DFT results

We ran r2SCAN meta-GGA on PdSe(120) surface [P4_2/m, #84] and found that its specific surface energy is 0.74 J/m^2.

When FeMn3 [Immm, #71] is calculated with r2SCAN meta-GGA, the max. atomic moment is 3.30 μ_B, the volume magnetization μ0M is 0.00 T and the unsigned degree of spin polarisation at EF is 0.00 %.

We ran r2SCAN meta-GGA on Li6O7Si2 [P-42_1m, #113] and found that its average volume per atom is 9.5 A^3/atom. Experimentally, it has a volume of 9.68 Å³/atom (diffraction).

When Ba2InO6Ta [Fm-3m, #225] is calculated with HSE06 hybrid DFT, the total magnetic moment per atom is 0.00 μ_B/atom.

When Al3N4Sc [Amm2, #38] is calculated with r2SCAN meta-GGA, the calculated Eg^dir is 3.72 eV.

We ran r2SCAN+rVV10, from the Fermi surface on Ag3CaGe [P4/nmm, #129] and found that its average Drude plasma frequency is 4.19 eV.

When ZnAl2Se2S2 [C2] is calculated with r2SCAN+rVV10, the modulus of elasticity in shear is 30 GPa and the tensile modulus is 75 GPa.

We ran r2SCAN meta-GGA on Rh5Pt4 [I4/mmm] and found that its average volume per atom is 14.5 A^3/atom.